Calculated properties

Ga3In2P3TeSe2 in #25 by DFT-LDA -> formation energy -0.4 eV/atom
Ag6Mg2B in #225 by HSE -> formation energy 0.1 eV/atom
SnSb2O6 in #15 by MACE-MPA-0 (machine-learned potential) -> formation energy -1.5 eV/atom
ZnAuCuGeSe4 in #82 by DFT-LDA (remark: doubtful: it includes the strain energy of another functional's geometry) -> formation energy -0.2 eV/atom
hafnium monoboride in #63 by revTPSS (remark: doubtful: it includes the strain energy of another functional's geometry) -> formation energy -0.8 eV/atom; vs expt.: HfB (phase not stated): formation enthalpy -47 kcal/mol (298 K)
Cd2Ru in #140 by r²SCAN -> formation energy 0.3 eV/atom
ZnAlAsO in Pca21 by GGA-PBEsol -> formation energy -1.0 eV/atom
AgInTe2 in I-42d by r²SCAN -> formation energy -0.4 eV/atom; vs expt.: formation enthalpy -123 kJ/mol, or -0.3187 eV/atom
Sn2Zn2La3 in #71 by rev-vdW-DF2 (remark: doubtful: it includes the strain energy of another functional's geometry) -> formation energy -0.6 eV/atom
AlGaZr in #129 by vdW-DF-cx -> formation energy -0.5 eV/atom
RuCaO4 in #88 by HSE -> formation energy -1.6 eV/atom
Au2TiF6 in P-31m by AM05 -> formation energy -2.0 eV/atom
B2 rhodium aluminide by r²SCAN -> formation energy -1.2 eV/atom; vs expt.: formation enthalpy -212.7 kJ/mol (powder, direct synthesis calorimetry)
NbNiPt2 in Pmmn by GGA-PBEsol -> formation energy -0.6 eV/atom
ZrTa2C3 in Immm by WC -> formation energy -0.8 eV/atom
Tl2PdBr6 in #225 by SevenNet-l3i5 (machine-learned potential) -> formation energy -0.6 eV/atom
LuCsSTe in #160 by rSCAN (remark: doubtful: it includes the strain energy of another functional's geometry) -> formation energy -1.8 eV/atom
benitoite-type BaSi4O9 by r²SCAN -> formation energy -3.1 eV/atom
B3 calcium oxide by MACE-MPA-0+D3(BJ) (machine-learned potential) -> formation energy -3.0 eV/atom; vs expt.: CaO (lime, Fm-3m): formation enthalpy -635.09 kJ/mol (298 K, calorimetry)
MgCd5S4Te2 in P1 by r²SCAN -> formation energy -0.8 eV/atom
Ga4Co2Fe in #139 by SevenNet-l3i5 (machine-learned potential) -> formation energy -0.3 eV/atom
MgKSb in #129 by PET-OMat-S+D3(BJ) (machine-learned potential) -> formation energy -0.6 eV/atom
AlIn2As3 in #8 by HSE (remark: doubtful: it includes the strain energy of another functional's geometry) -> formation energy -0.1 eV/atom
SnPb2S3 in #59 by PET-MAD-S 1.6 (machine-learned potential) -> formation energy -0.6 eV/atom